Computed values

PET-OMat-S (machine-learned potential) predicts that the Li-Sr-Bi compound LiSrBi [#129] has a formation energy of -0.8 eV per atom.
DFT (PBEsol) gives Ti3MoCu2 [P4/mmm] a volume of 14 Å³ per atom.
r²SCAN+rVV10 predicts that Zn2SnO4 [Pbam] has a formation energy of -1.8 eV per atom.
DFT-LDA predicts that NbPtGe (niobium platinum germanide) [#186] has a volume of 16 Å³ per atom.
HSE06 hybrid DFT predicts that Mo2Nb2CN2 [#44] has a calculated band gap of 0.0 eV.
evGW0@r²SCAN gives scheelite scandium vanadate (+0.75% biaxial strain parallel to (001)) a calculated band gap of 4.5 eV. In the lab, unstrained ScVO4 (I41/amd) shows an optical gap of 3.49 eV (77 K, lowest band of the luminescence excitation spectrum).
r2SCAN meta-GGA predicts that ordered Mg0.2Hg0.4Zn0.4S [#44] has a formation energy of -0.8 eV per atom.
DFT-LDA gives Mg3BN3 [P4/mmm] (-2% biaxial strain in the (001) plane) an energy relative to the unstrained cell of 9.059 meV/atom and a mean in-plane stress, positive in tension of -6.814 GPa.
vdW-DF-C09 gives the Ca-La-Ir-Cu compound CaLaIrCu [#38] a lowest optical phonon at the zone centre (negative if imaginary) of 91.19 cm⁻¹.
HSE06 hybrid DFT predicts that LiScC (lithium scandium carbide) [#216] (+2% uniaxial deformation along [111], cell otherwise fixed) has a calculated band gap of 1.7 eV.
HSE03+SOC gives the Zr-Au-Cd compound Zr3Au2Cd [#123] (lattice parameters set to Zr3Au2In values) a density of states within about 0.2 eV of the Fermi level of 0.936 states/eV per atom.
MACE-MPA-0+D3(BJ) (machine-learned potential) gives GaCl2I [#12] a volume of 34 Å³ per atom.
BEEF-vdW predicts that lutetium tantalate (LuTaO4) [#13] (remark: without LO-TO splitting) has a highest zone-center phonon of 791 cm⁻¹.
SCAN gives the Co-Cu-Al compound Co2CuAl5 [#6] (remark: doubtful: it includes the strain energy of another functional's geometry) a formation energy of -0.3 eV per atom.
optB88-vdW gives Sr2SeI2 [#164] an electron effective mass of 0.57 electron masses.
HSE06 hybrid DFT gives Cs2PdTe2 (cesium palladium telluride) [#71] a calculated band gap of 1.3 eV.
DFT (PBEsol) gives Ba2HfS4 [I4/mmm] a formation energy of -2.0 eV per atom.
HSE06 hybrid DFT gives stannite copper cadmium tin selenide a calculated smallest direct gap of 0.620 eV. As measured, it has a band gap of 0.89 eV (tetragonal).
optB86b-vdW gives 10H-silicon carbide [#156] (+0.5% biaxial strain parallel to (10-10)) a calculated band gap of 2.0 eV. Measurements on unstrained SiC (6H, P63mc) find a band gap of 3.0 eV (UV-Vis-NIR transmission).
HSE06 hybrid DFT gives LiBiTi2O6 (lithium bismuth titanium oxide) [#99] a calculated band gap of 4.0 eV.
r2SCAN meta-GGA gives Cd3Se2Te [#5] a formation energy of -0.6 eV per atom.
r2SCAN meta-GGA gives Cs2CaCd2Se4 (cesium calcium cadmium selenide) [#12] (-3% biaxial strain parallel to (010)) a static dielectric constant of 10.
DFT (PBEsol) predicts that PtLi2In [P4/mmm] (remark: without LO-TO splitting) has a highest zone-center phonon of 421 cm⁻¹.
r2SCAN meta-GGA predicts that ordered GaAs0.5P0.5 [#115] (SL with (m, n) = (3, 3)) has a mean lattice thermal conductivity at 300 K of 33.71 W/(m K), a lattice thermal conductivity across the c axis at 300 K of 38.08 W/(m K), a lattice thermal conductivity along the c axis at 300 K of 24.98 W/(m K) and a mean lattice thermal conductivity at 300 K with a single isotope of each element of 34.67 W/(m K). In the lab, GaAs0.5P0.5 (alloy, F-43m) shows a thermal conductivity of 0.14 W/(cm K) (polycrystal, 273 K, Te-, Se- or Si-doped, n = 2-4e18 cm-3).
HISS+SOC gives the Ba-Na-Cd-In compound Ba6NaCd2In3 [#71] (-1% biaxial strain parallel to (010)) a calculated band gap of 0.0 eV.
DFT (PBEsol) gives K2SnH6 (potassium tin hydride) [#164] a formation energy of 0.0 eV per atom.
rigid-ion Morse (force field) predicts that ordered Sr0.5Ca0.5O [#166] has a lowest optical phonon at the zone centre (negative if imaginary) of 162.3 cm⁻¹.
SevenNet-l3i5 (machine-learned potential) gives the Y-Hf-Zr compound YHfZr [#156] a volume of 26 Å³ per atom.
mBEEF gives Al4In3P4As3 [#160] a formation energy of -0.5 eV per atom.
OFR2 gives ZrRhCo4 [F-43m] (remark: doubtful: it includes the strain energy of another functional's geometry) a formation energy of -0.3 eV per atom.
HSE06+D3(BJ) gives Nb4C2SeSTe2 [Cm] a formation energy of -0.9 eV per atom.
r2SCAN meta-GGA gives the Pd-Pt-Ag compound PdPt5Ag2 [#71] a density of 17.29 g/cm³, a mean distance to the nearest neighbour of 2.767 Å, a lattice constant a of 5.534 Å, a lattice constant b of 5.553 Å, a lattice constant c of 8.112 Å and a mean distance from Pd to its 12 nearest neighbours of 2.804 Å.